First-principles data

monoclinic GeP (space group C2/m) by HSE06@PBE => computed minimum direct band gap 0.796 eV; vs measured: band gap = 0.9 eV
tetragonal Si₂Ge₅C (space group P-42m) by DFT (r2SCAN) => incompressibility 94 GPa
Heusler MnNi₂Al, (110) slab, 6.1 Å film by DFT (PBEsol) => workfunction 4.8 eV
cubic YB₆ (space group Pm-3m), Va_Y⁰, 28-atom cell, Y-rich by PET-OMAD-S (machine-learned potential) => E_f 3.3 eV